DFT (LDA) gives CsPt2Se3 in R-3m ((10-10)-plane biaxial strain: -1%) a unit cell dimension c of 20.28 Å, a density of 7.910 g/cm^3, an average nearest-neighbour interatomic distance of 2.607 Å, a shortest Se–X distance (X in the first shell) of 2.429 Å, a longest center-to-vertex distance in the Se coordination polyhedron of 2.512 Å and a relative change in the (10-10) interplanar spacing of 0.641 %. DFT-PBEsol predicts that ordered Ge0.5Si0.5O2 in P-421m ((100)-plane biaxial strain: -2.4%) has a unit cell dimension c of 5.462 Å, a density of 5.362 g/cm^3, an average nearest-neighbour interatomic distance of 1.779 Å, a shortest Si–X distance (X in the first shell) of 1.762 Å, a longest center-to-vertex distance in the Si coordination polyhedron of 1.848 Å and a relative change in the (100) interplanar spacing of 2.596 %. DFT-PBEsol predicts that AuCu6InS4 in R-3 (remark: doubtful) has a unit cell dimension c of 20.48 Å. DFT-PBEsol predicts that CoCu2Pt2 in R3m (uniaxial strain ∥ [11-20]: -3%) has a unit cell dimension c of 31.82 Å, a density of 14.98 g/cm^3, an average nearest-neighbour interatomic distance of 2.544 Å, a shortest Pt–X distance (X in the first shell) of 2.585 Å, a longest center-to-vertex distance in the Pt coordination polyhedron of 2.665 Å and an average Poisson strain of 0.908 %. DFT-PBE predicts that HfO6RuSr2 in I4/m ((100)-plane biaxial strain: -1%) has a unit cell dimension c of 8.050 Å, a density of 7.041 g/cm^3, an average nearest-neighbour interatomic distance of 2.125 Å, a shortest Sr–X distance (X in the first shell) of 2.634 Å, a longest center-to-vertex distance in the Sr coordination polyhedron of 3.067 Å and a relative change in the (100) interplanar spacing of 0.850 %. DFT-PBEsol predicts that Cr3O6Ti in R3 (uniaxial strain ∥ [1-100]: -1%) has a unit cell dimension c of 13.88 Å, a density of 5.246 g/cm^3, an average nearest-neighbour interatomic distance of 1.944 Å, a shortest Cr–X distance (X in the first shell) of 1.940 Å, a longest center-to-vertex distance in the Cr coordination polyhedron of 2.015 Å and an average Poisson strain of 0.352 %. DFT-PBE predicts that C5Si4Ti in R3m ((11-20)-plane biaxial strain: -1.2%) has a unit cell dimension c of 38.48 Å, a density of 3.382 g/cm^3, an average nearest-neighbour interatomic distance of 1.894 Å, a shortest Ti–X distance (X in the first shell) of 1.974 Å, a longest center-to-vertex distance in the Ti coordination polyhedron of 2.054 Å and a relative change in the (11-20) interplanar spacing of 0.549 %. DFT-PBEsol gives Cd3S2Se in P-3m1 ((10-10)-plane biaxial strain: +0.5%) a unit cell dimension c of 9.562 Å, a density of 6.415 g/cm^3, an average nearest-neighbour interatomic distance of 2.726 Å, a shortest Se–X distance (X in the first shell) of 2.793 Å, a longest center-to-vertex distance in the Se coordination polyhedron of 2.801 Å and a relative change in the (10-10) interplanar spacing of -0.487 %. Experiment gives unstrained Ta5N6 (P63/mcm) a = 5.176, c = 10.353 Å (diffraction). DFT-PBEsol predicts that Ta5N6 in P63/mcm (+3% biaxial strain in the (10-10) plane) has a unit cell dimension c of 10.66 Å, a density of 13.14 g/cm^3, an average nearest-neighbour interatomic distance of 2.152 Å, a shortest N–X distance (X in the first shell) of 2.134 Å, a longest center-to-vertex distance in the N coordination polyhedron of 2.234 Å and a relative change in the (10-10) interplanar spacing of -1.793 %. DFT-PBE predicts that ordered ZrGe0.5Si0.5O4 in I-4 ((100)-plane biaxial strain: -2%) has a unit cell dimension c of 10.45 Å, a density of 5.590 g/cm^3, an average nearest-neighbour interatomic distance of 1.794 Å, a shortest Zr–X distance (X in the first shell) of 2.115 Å, a longest center-to-vertex distance in the Zr coordination polyhedron of 2.328 Å and a relative change in the (100) interplanar spacing of 1.682 %. DFT-PBEsol predicts that Ba2Zr2Ti3O12 in R-3 (+1.5% uniaxial strain along [11-20]) has a unit cell dimension c of 28.28 Å, a density of 5.486 g/cm^3, an average nearest-neighbour interatomic distance of 1.999 Å, a shortest O–X distance (X in the first shell) of 1.855 Å, a longest center-to-vertex distance in the O coordination polyhedron of 2.169 Å and an average Poisson strain of -0.495 %. rev-vdW-DF2 predicts that AsB2N in P-6m2 (remark: doubtful) has a unit cell dimension c of 6.650 Å. DFT-PBE gives Cs2LaTa2O8 in P4/mmm (+0.8% uniaxial strain along [100]) a unit cell dimension c of 15.36 Å, a density of 6.256 g/cm^3, an average nearest-neighbour interatomic distance of 2.316 Å, a shortest Cs–X distance (X in the first shell) of 3.257 Å, a longest center-to-vertex distance in the Cs coordination polyhedron of 3.374 Å and an average Poisson strain of -0.141 %. DFT-PBEsol gives RhCo in P-6m2 (+1.2% biaxial strain in the (10-10) plane) a unit cell dimension c of 4.187 Å, a density of 10.76 g/cm^3, an average nearest-neighbour interatomic distance of 2.582 Å, a shortest Rh–X distance (X in the first shell) of 2.582 Å, a longest center-to-vertex distance in the Rh coordination polyhedron of 2.651 Å and a relative change in the (10-10) interplanar spacing of -0.818 %. DFT-PBE predicts that InGa5AlSb7 in R3m (+0.8% biaxial strain in the (10-10) plane) has a unit cell dimension c of 76.76 Å, a density of 5.091 g/cm^3, an average nearest-neighbour interatomic distance of 2.714 Å, a shortest In–X distance (X in the first shell) of 2.802 Å, a longest center-to-vertex distance in the In coordination polyhedron of 2.872 Å and a relative change in the (10-10) interplanar spacing of -0.490 %. DFT-PBE gives CoFe3 in R-3m (uniaxial strain ∥ [11-20]: +0.5%) a unit cell dimension c of 24.21 Å, a density of 8.695 g/cm^3, an average nearest-neighbour interatomic distance of 2.466 Å, a shortest Co–X distance (X in the first shell) of 2.484 Å, a longest center-to-vertex distance in the Co coordination polyhedron of 2.496 Å and an average Poisson strain of -0.105 %. DFT-r2SCAN predicts that CN2Ta6 in P312 ((10-10)-plane biaxial strain: -0.8%) has a unit cell dimension c of 4.883 Å, a density of 15.58 g/cm^3, an average nearest-neighbour interatomic distance of 2.149 Å, a shortest C–X distance (X in the first shell) of 2.153 Å, a longest center-to-vertex distance in the C coordination polyhedron of 2.169 Å and a relative change in the (10-10) interplanar spacing of 0.592 %. In the lab, unstrained MnFeAs (P-62m) shows a = 6.263, c = 3.544 Å (diffraction). DFT-PBE predicts that MnFeAs in P-62m (+0.75% biaxial strain in the (10-10) plane) has a unit cell dimension c of 3.363 Å, a density of 7.821 g/cm^3, a shortest Fe–X distance (X in the first shell) of 2.357 Å, a longest center-to-vertex distance in the Fe coordination polyhedron of 2.402 Å and a relative change in the (10-10) interplanar spacing of -0.693 %. r²SCAN+rVV10 predicts that HgPbSe2 in P-6m2 (remark: doubtful) has a unit cell dimension c of 17.81 Å. DFT-PBE gives AuTe2Y in R3m (remark: doubtful) a unit cell dimension c of 24.31 Å. DFT-PBE gives ordered CsSnCl1.5Br1.5 in P-4m2 (uniaxial strain ∥ [100]: +2.4%) a unit cell dimension c of 11.51 Å, a density of 3.589 g/cm^3, an average nearest-neighbour interatomic distance of 3.112 Å, a shortest Cs–X distance (X in the first shell) of 3.988 Å, a longest center-to-vertex distance in the Cs coordination polyhedron of 4.226 Å and an average Poisson strain of -0.356 %. rev-vdW-DF2 predicts that Ge2SbScTe5 in P3m1 ((10-10)-plane biaxial strain: +1%) has a unit cell dimension c of 17.22 Å, a density of 5.934 g/cm^3, an average nearest-neighbour interatomic distance of 2.927 Å, a shortest Sb–X distance (X in the first shell) of 2.969 Å, a longest center-to-vertex distance in the Sb coordination polyhedron of 3.277 Å and a relative change in the (10-10) interplanar spacing of -0.641 %. DFT-PBEsol gives ordered Si0.5Ge0.5 in P63/mmc (uniaxial strain ∥ [11-20]: +2.4%) a unit cell dimension c of 12.79 Å, a density of 3.853 g/cm^3, an average nearest-neighbour interatomic distance of 2.374 Å, a shortest Ge–X distance (X in the first shell) of 2.405 Å, a longest center-to-vertex distance in the Ge coordination polyhedron of 2.479 Å and an average Poisson strain of -0.488 %. DFT-PBE gives Li4NbO4 in I4/m (uniaxial strain ∥ [100]: +0.5%) a unit cell dimension c of 3.292 Å, a density of 3.131 g/cm^3, an average nearest-neighbour interatomic distance of 1.946 Å, a shortest O–X distance (X in the first shell) of 1.943 Å, a longest center-to-vertex distance in the O coordination polyhedron of 2.074 Å and an average Poisson strain of -0.154 %.